With optPBE-vdW, we obtain for ZrHfSi2O8 [I-4] (+2.4% biaxial strain in the (001) plane) a calculated band gap of 4.07 eV. With DFT-HSE06, we obtain for Al2MgSe4 [I-42m] (-1.5% biaxial strain in the (001) plane) a calculated minimum direct band gap of 3.223 eV, an elastic strain energy of 3.085 meV atom⁻¹ and a mean in-plane stress σ∥ (positive = tensile) of -1.327 GPa. With MS-PBEl, we obtain for SrBaGe [F-43m] a mean atomic volume of 41.9 Å3/atom. With DFT-HSE06, we obtain for Zn6CuCa2 [P-3m1] (remark: doubtful) a N(E) within ~0.2 eV of EF of 0.324 states/eV per atom. Calculations on SnAuRuTi [I-4m2] with PET-OMAD-S (machine-learned potential) yield a K0 of 173 GPa. With DFT-r2SCAN, we obtain for RhRuZrZn [F-43m] a mean atomic volume of 15.3 Å3/atom. Calculations on Mg4SSe3 [Pm-3m] (-1.5% uniaxial strain along [001]) with vdW-DF2 yield a mean atomic volume of 21.0 Å3/atom. Calculations on Pb4SrBaTe6 [C2/m] (-3.6% uniaxial strain along [010]) with DFT-PBEsol yield a mean atomic volume of 34.9 Å3/atom. Experiment gives BaSiO3 (P212121) a static permittivity of 11.1 (polycrystal, 92.4% dense, Hakki-Coleman resonator). With DFT-PBEsol, we obtain for high-temperature BaSiO3 a static εr of 12.5. Calculations on VMgCl6 [R-3] with MACE-MPA-0 (machine-learned potential) yield a lowest optical-branch frequency at the BZ center (negative for an imaginary mode) of 82.71 1/cm. Calculations on Nb3W2V [P4/mmm] with DFT-PBEsol yield a lowest optical-branch frequency at the BZ center (negative for an imaginary mode) of 68.24 1/cm. With TPSS, we obtain for NiLiMg2 [P4/mmm] (on the lattice of Mg2PdNi) (remark: doubtful) a ⟨vF⟩ of 6.278 10⁵ m/s. Calculations on MgZn3S2Se2 [R3m] with evGW0@r2SCAN yield a calculated band gap of 3.10 eV. With DFT-r2SCAN, we obtain for brownmillerite-type Al2Ca2O5 a mean atomic volume of 11.3 Å3/atom. Calculations on In2BAl2Sb5 [Imm2] with DFT-PBEsol yield a formation enthalpy of 0.09 eV per atom. With rVV10, we obtain for Ge2PtSe2S4 [Cm] (remark: doubtful) an average electron effective mass of 0.44 mₑ. With DFT-r2SCAN, we obtain for MgIn2Se4 [I-4] (remark: without LO-TO splitting) a highest Γ-point phonon frequency of 287 1/cm. Calculations on AlCuSr2 [R3m] with HISS (remark: doubtful) yield a ⟨vF⟩ of 4.008 10⁵ m/s. Calculations on CuAu-ordered CuInS2 [P-4m2] (+3% biaxial strain in the (100) plane, other dimensions held) with DFT-r2SCAN (remark: doubtful) yield a lowest optical-branch frequency at the BZ center (negative for an imaginary mode) of 66.76 1/cm. With r2SCAN+D3(BJ), we obtain for ZnPtIrZr [I-4m2] a formation enthalpy of -0.87 eV per atom. Calculations on Mg2SiTe4 [I-42m] with DFT-PBEsol yield a Hill-averaged shear modulus GH of 8.54 GPa, a polycrystalline Young's modulus (Hill) of 22.78 GPa, a c11 of 36.99 GPa, a c12 of 13.19 GPa and a c13 of 20.58 GPa. With DFT-r2SCAN, we obtain for Hf2SrBaO6 [R3] (+1.5% shear strain between [0001] and [11-20]) an average nearest-neighbor distance ⟨dNN⟩ of 2.148 Å, a minimum first-shell distance around Sr of 2.444 Å and a longest Sr bond length in the first coordination shell of 2.631 Å. With r2SCAN+D3(BJ)-ATM, we obtain for Hf2TiB6 [P6/mmm] a formation enthalpy of -1.09 eV per atom. With PET-OMat-S (machine-learned potential), we obtain for Ga2GeSe [I-42d] (at 4 GPa) a mean atomic volume of 23.2 Å3/atom. Calculations on Nb3ZrC3 [R3m] with MACE-MPA-0 (machine-learned potential) yield a formation enthalpy of -0.57 eV per atom. Calculations on InGa3Al2N6 [Pmm2] with DFT-PBEsol yield a mean long-wavelength refractive index of 2.415. Calculations on PbFe5 [P-3m1] with SOGGA11 yield a magnetic moment per atom of 1.99 μB/atom. With DFT (LDA), we obtain for ZnCdCu2O4 [I-42m] (remark: doubtful: it includes the strain energy of another functional's geometry) a formation enthalpy of -1.09 eV per atom. With MACE-MPA-0 (machine-learned potential), we obtain for PdFe4Nb [F-43m] (remark: without LO-TO splitting) a highest Γ-point phonon frequency of 224 1/cm. In experiments on unstrained HfSe2 (1T, P-3m1), the smallest direct gap is 2.02 eV (reflectivity). With HSE06+D3(BJ), we obtain for CdI2-type HfSe2 (-2.4% uniaxial strain along [11-20]) a calculated minimum direct band gap of 1.756 eV, an elastic strain energy of 5.797 meV atom⁻¹ and a uniaxial stress (+ tensile, − compressive) of -3.301 GPa. With AM05, we obtain for Mn3HgSe3Te [P3m1] (remark: not the ground state; doubtful: it includes the strain energy of another functional's geometry) a formation enthalpy of -0.14 eV per atom. As measured, CdSe (hexagonal, P63mc) has a band gap of 1.8 eV. With DFT-HSE06, we obtain for rock-salt CdSe (remark: doubtful) a calculated minimum direct band gap of 2.001 eV.